First-principles data

2H-WSSe, +1% biaxial strain in the (0001) plane by DFT-LDA -> calculated band gap 0.85 eV; vs measured: WSSe (P3m1): optical gap 1.89 eV (film, 1 layer, 4 K, reflectance contrast and photoluminescence)